First-principles data

We ran SCAN on TiPdAu (No. 107) and found that its calculated bandgap is 0.0 eV.
We ran DFT-PBEsol on MgPbP2 (No. 122) and found that its calculated bandgap is 0.4 eV.
We ran LC-ωPBE on ordered Sc0.5Al0.5N (No. 115) (+1% biaxial strain in the (001) plane) and found that its calculated bandgap is 8.5 eV.
When Ti4Ru3Al (Pmmm) is calculated with optB88-vdW, the calculated bandgap is 0.0 eV.
We ran TASK on Sr2MgS3 (P-3m1) and found that its calculated bandgap is 3.9 eV.
We ran HISS+SOC on Cs2Li4Br5Cl (I-42m) and found that its calculated bandgap is 6.3 eV.
We ran DFT (LDA) on La4Se3SCl4 (No. 6) and found that its calculated bandgap is 1.2 eV.
When Hg3Zn3SeTe5 (P3m1) is calculated with DFT-r2SCAN (remark: doubtful: the gap is so narrow that the bands may be crossed or inverted), the calculated bandgap is 0.0 eV.
When V2Ta (No. 164) (on the lattice of V2W) is calculated with DFT (LDA), the calculated bandgap is 0.0 eV. In the lab, unstrained V2Ta (C-15, Fd-3m) shows a band gap of 0 eV (a metal, no gap).
When Cs2PtCl2Br2 (No. 25) (-3% biaxial strain in the (001) plane) is calculated with DFT-HSE06, the calculated bandgap is 3.3 eV.
When ScInN2 (R3m) is calculated with DFT (LDA), the calculated bandgap is 1.5 eV.
We ran DFT-HSE06 on rock salt RbH (No. 225) and found that its calculated bandgap is 3.9 eV. Measurements on it find a band gap of 4.91 eV (powder, optical transmission).
We ran SG4 on Rb2KTeH (No. 123) (+2% uniaxial strain along [100]) and found that its calculated bandgap is 2.4 eV.
When MgCd3S2Te2 (No. 42) is calculated with DFT-HSE06, the calculated bandgap is 1.7 eV.
When Pb4SSe2Te (No. 160) is calculated with DFT-PBEsol, the calculated bandgap is 0.3 eV.
We ran DFT (LDA) on Ti2ZnN (P63/mmc) (+1.2% uniaxial strain along [1-100]) and found that its calculated bandgap is 0.0 eV.